DFT (PBEsol) run on Al3Ni2Co (space group No. 10) finished: DOS near EF (about ±0.4 eV) = 0.559 states/eV per atom, total energy with respect to the P21/m-ordered phase = 2.323 meV atom⁻¹
revTPSS run on Ti2TaHf3N6 (space group No. 12), biaxially strained by -1.5% in the (001) plane finished: DOS near EF (about ±0.4 eV) = 0.398 states/eV per atom
PBE+D3(BJ) run on In2B4As3P3 (space group No. 38) finished: DOS near EF (about ±0.4 eV) = 0.326 states/eV per atom
WC run on ZnTe (space group No. 63) finished: DOS near EF (about ±0.4 eV) = 0.288 states/eV per atom
PBE+D3(BJ) run on ordered TaW0.5Mo0.5Se4 (space group No. 156), biaxially strained by +1.5% in the (0001) plane (remark: doubtful) finished: DOS near EF (about ±0.4 eV) = 0.351 states/eV per atom
DFT (LDA) run on Mn (space group I-43m) finished: DOS near EF (about ±0.4 eV) = 1.354 states/eV per atom, near-EF spin polarization = 4.35 %, largest atomic spin magnetic moment = 2.751 μB [expt.: ordered moment = 1.7 μB (for Mn)]
DFT (PBE) run on CuBa2Sc2O6 (space group No. 139) finished: DOS near EF (about ±0.4 eV) = 0.111 states/eV per atom
WC+SOC run on bcc Sn (space group Im-3m), at 0.5 GPa finished: DOS near EF (about ±0.4 eV) = 0.597 states/eV per atom
DFT (PBE) run on Ni4Pt3IrSi8 (space group No. 6), [100] axis strained by +1.6%, remaining dimensions unchanged finished: DOS near EF (about ±0.4 eV) = 0.282 states/eV per atom
GFN1-xTB (tight binding) run on B6N5As (space group No. 8) finished: DOS near EF (about ±0.4 eV) = 0.154 states/eV per atom
PBE+D3(BJ) run on Al4Cu15 (space group No. 123), biaxially strained by +4.5% in the (001) plane finished: DOS near EF (about ±0.4 eV) = 0.302 states/eV per atom
DFT (PBEsol) run on Mo3CB2 (space group No. 38) finished: DOS near EF (about ±0.4 eV) = 0.455 states/eV per atom
DFT (PBEsol) run on ordered Ta0.5Nb0.5WAs4 (space group No. 8), (100) plane strained biaxially by -3%, remaining dimensions unchanged finished: DOS near EF (about ±0.4 eV) = 0.305 states/eV per atom, E_strain = 39.10 meV atom⁻¹, average in-plane stress (tensile positive) = -12.96 GPa
DFT (PBE) run on NbWTiVO8 (space group Cm) finished: DOS near EF (about ±0.4 eV) = 0.412 states/eV per atom, near-EF spin polarization = 29.25 %, largest atomic spin magnetic moment = 1.509 μB
SCAN run on La2CuO4 (space group Cmce) finished: DOS near EF (about ±0.4 eV) = 0.143 states/eV per atom
revPBE run on PtCoW2P2 (space group No. 31), biaxially strained by -1% in the (001) plane finished: DOS near EF (about ±0.4 eV) = 0.618 states/eV per atom
rev-vdW-DF2 run on FeSe (space group No. 67) finished: DOS near EF (about ±0.4 eV) = 0.663 states/eV per atom, largest atomic spin magnetic moment = 1.366 μB
DFT (r2SCAN) run on ReMoS4 (space group No. 51), +3% [010] uniaxial strain (remark: doubtful) finished: DOS near EF (about ±0.4 eV) = 0.434 states/eV per atom
DFT (PBEsol) run on Y3Ga8 (space group Immm), on the lattice of Ca3Ga8 finished: DOS near EF (about ±0.4 eV) = 0.325 states/eV per atom
LAK run on ordered Co2Si0.25Ge0.75 (space group No. 187) finished: DOS near EF (about ±0.4 eV) = 0.870 states/eV per atom
r²SCAN+D3(BJ) run on TiHf2WS5Se3 (space group No. 6) finished: DOS near EF (about ±0.4 eV) = 0.329 states/eV per atom
DFT (PBE) run on α-Ta5Si3 (space group No. 140), biaxially strained by +1% in the (001) plane finished: DOS near EF (about ±0.4 eV) = 0.357 states/eV per atom
DFT (PBEsol) run on ZrNb2SiO8 (space group No. 25) (remark: doubtful) finished: DOS near EF (about ±0.4 eV) = 0.447 states/eV per atom
DFT (r2SCAN) run on SnSi11 (space group No. 156), using the GeSi11 cell parameters (remark: doubtful) finished: DOS near EF (about ±0.4 eV) = 0.059 states/eV per atom
DFT (PBEsol) run on ordered VTa0.5Nb0.5O4 (space group No. 12), +3% [100] uniaxial strain finished: DOS near EF (about ±0.4 eV) = 0.521 states/eV per atom, near-EF spin polarization = 86.05 %, largest atomic spin magnetic moment = 1.655 μB
DFT (LDA) run on Sr2RuSnO6 (space group I4/m) finished: DOS near EF (about ±0.4 eV) = 0.407 states/eV per atom, near-EF spin polarization = -65.08 %, largest atomic spin magnetic moment = 1.197 μB
LAK run on Co9MoTa2 (space group No. 160) finished: DOS near EF (about ±0.4 eV) = 0.754 states/eV per atom
MS2 run on ordered In1.5Al1.5As1.5Sb0.5Bi (space group No. 8) finished: DOS near EF (about ±0.4 eV) = 0.100 states/eV per atom
DFT (PBE) run on NbV3O8 (space group C222) finished: DOS near EF (about ±0.4 eV) = 0.586 states/eV per atom, near-EF spin polarization = 95.10 %, largest atomic spin magnetic moment = 1.282 μB
DFT (PBEsol) run on V2ZrHf2S10 (space group No. 160) (remark: doubtful: the average over energy may be far from the value at the Fermi level itself, and can even change the other way) finished: DOS near EF (about ±0.4 eV) = 0.385 states/eV per atom
DFT (PBE) run on Zr2HfN3 (space group No. 164), +1% [11-20] uniaxial strain finished: DOS near EF (about ±0.4 eV) = 0.267 states/eV per atom, E_strain = 1.543 meV atom⁻¹, σ_uniaxial (tensile > 0) = 4.201 GPa
DFT (LDA) run on Ti5Ge3 (space group No. 193), biaxially strained by -2% in the (0001) plane finished: DOS near EF (about ±0.4 eV) = 0.742 states/eV per atom